Computed values

Formula & Symmetry & System & Method & Remark & Result & measured \\
\hline
Sr2MnTeO6 & No. 87 & (100) facet, 11.2-Å-thick slab & DFT-PBEsol & not the ground state & ionization energy 4.69 eV & - \\
ilmenite NiTiO3 & No. 148 & - & DFT (r2SCAN) & not the ground state & maximum spin magnetic moment on a single atom 1.656 Bohr magnetons & ordered moment = 2.25 μB (powder, for Ni, neutron diffraction) \\
MnCoTe2 & P-4m2 & - & hybrid DFT (HSE06) & doubtful & computed E_gap 0.25 eV & - \\
rutile (TiO2) & - & (001) facet, 7.4-Å-thick slab & SevenNet-l3i5 (machine-learned potential) & - & surface energy 1.51 J/m^2 & TiO2 (rutile, P42/mnm): mean surface energy = 2.2 J/m² (calorimetry) \\
Zr2Ni2Sn & No. 136 & - & DFT-PBEsol & - & density of states within about 0.4 eV of the Fermi energy 0.564 states/eV per atom & - \\
Mg2Pt5AsP & No. 99 & - & LAK & doubtful: the cell and its end members may not have kept one structure & formation energy referenced to the P4/mmm phases of Mg2Pt5P2 and Mg2Pt5As2 4.721 meV atom⁻¹ & - \\
NaLiO2 & P63/mmc & (11-20) surface, 8.2 Å film & DFT-PBEsol & - & conduction band minimum below the vacuum level 2.07 eV & - \\
ordered Cd0.5Hg0.5Te & No. 6 & Al_Hg center (site 1 of 3), 1 in every 6 substituted & DFT (r2SCAN) & - & unit-cell parameter a 8.038 Å; unit-cell edge length b 4.669 Å; c 11.30 Å; ⟨d⟩ from the doped site to its 4 NNs 2.688 Å; ΔV_atom/V_atom -0.084 % & - \\